At the r2SCAN meta-GGA level, La2Rh4Si4ON (space group P4/mmm) (1 + 1 superlattice) shows a volume of 16 Å3/atom.
According to DFT (PBEsol), WNiRh (space group C2/m) (2 + 2 superlattice) has an average DOS within approximately ±0.4 eV of the Fermi level of 0.695 states/eV per atom.
At the r2SCAN meta-GGA level, tricopper silicide (space group No. 59) shows an average DOS within approximately ±0.4 eV of the Fermi level of 0.251 states/eV per atom.
When IrNbSi (Pnma) is measured, a = 6.413, b = 3.795, c = 7.277 Å (diffraction, on the paper's own axes). At the r2SCAN meta-GGA level, IrNbSi (space group No. 62) shows a ρ of 11.72 g/cm³, an avg. NN distance r_NN of 2.493 Å, a lattice parameter a of 6.436 Å, a unit cell dimension b of 3.788 Å, a unit-cell parameter c of 7.282 Å and an average bond length from Ir to its 4 closest atoms of 2.416 Å.
According to rMS-RPBEl, Au2BiIn2 (space group No. 164) has a calculated electronic band gap of 0.0 eV.
At the PBEsol+DMFT level, GaHgNi (space group No. 131) shows a long-time d-shell moment in the paramagnet (maximum over sites) of 0.049 Bohr magnetons, a largest instantaneous d-shell magnetic moment of 0.955 Bohr magnetons and a m*/m_band of 1.189.
At the DFT (PBEsol) level, Br2Cl2Li2Mn (space group No. 65) (1/1 superlattice) shows an orbital magnetic moment of the most magnetic element of 0.001 Bohr magnetons, a Poisson's ratio (Voigt–Reuss–Hill average) of 0.243, a v_L (polycrystal) of 3.614 km/s, a polycrystalline transverse sound velocity of 2.105 km/s and a Debye temperature (elastic) of 251.6 K.
According to AM05, LaPt2Ga2 (space group P4/nmm) (remark: doubtful: it includes the strain energy of another functional's geometry) has an E_f of -0.9 eV/atom.